Crystal	Symmetry	Case	Theory	Remark	Result	experiment
orthorhombic BaBr2	Pnma	-	SCAN	-	mean atomic volume 34.3 Å³ per atom	volume 33.90 Å³/atom (diffraction)
LiZnN	F-43m	on the r2SCAN structure	r2SCAN0	-	calculated E_g (direct) 2.83 eV	band gap 1.91 eV (at an unstated temperature)
NaB15	Imma, orthorhombic	-	HSE06+D3	-	calculated band gap E_g 0.45 eV	-
BaFe12O19	P63/mmc	-	PBEsol	-	spin magnetic moment μ_S on the iron atom 3.08 μ_B; spin magnetic moment μ_S on the oxygen atom 0.11 μ_B	ordered moment 4.27 μB (single crystal, for Fe, 4 K, single-crystal neutron diffraction)
claudetite (arsenic(III) oxide)	P2_1/c, monoclinic	-	optB86b-vdW	-	mean atomic volume 15.6 Å³ per atom	volume 16.34 Å³/atom (298 K, diffraction)
BaZnF4	Cmc21	-	RPBE	of the electrons alone, at long wavelengths	refractive index n 1.55; linear birefringence 0.0421	refractive index 1.5155 (single crystal, middle principal value, along polar a axis (A21am setting))
brannerite-type magnesium metavanadate	-	-	r2SCAN+D3	-	formation energy -2.67 eV atom⁻¹	formation enthalpy -2.5353 eV/atom (298 K)
dwornikite (NiSO4·H2O)	-	-	r2SCAN	-	bulk modulus B_0 69 GPa	bulk modulus 60 GPa (monoclinic kieserite type (alpha), high-pressure crystallography)
Tm2CdS4 thiospinel	-	-	HSE06	-	formation energy -1.89 eV atom⁻¹	-
Li2B4O7	I41cd	-	r2SCAN	of the electrons alone, at long wavelengths	refractive index n 1.59; linear birefringence 0.0520	refractive index 1.5694 (single crystal, at 2325.42 nm, in the basal plane, 298 K), size of the birefringence 0.055 (at 1014 nm)
almandine (Fe3Al2Si3O12)	-	-	LAK	-	spin magnetic moment μ_S on the iron atom 3.56 μ_B	-
ScCo2	Fd-3m	-	HSEsol	-	formation energy -0.20 eV atom⁻¹	formation enthalpy -97.49 kJ/mol, or -0.3368 eV/atom (powder, direct synthesis calorimetry)
rocksalt ytterbium monosulfide	Fm-3m, cubic	-	PBE	-	formation energy -2.12 eV atom⁻¹	formation enthalpy -97.9 kcal/mol (298 K)
PbCu2O2	C2/c, monoclinic	on the r2SCAN structure	HISS	-	calculated band gap E_g 2.06 eV	band gap 1.7 eV (powder, optical measurement)
PdIn	Pm-3m, cubic	-	optB88-vdW	-	longitudinal sound velocity 3.75 km/s; transverse sound speed c_T 1.56 km/s; θ_Debye 198 K	-
Pb3Bi(PO4)3	Cc	-	PBE	-	mean atomic volume 15.6 Å³ per atom	-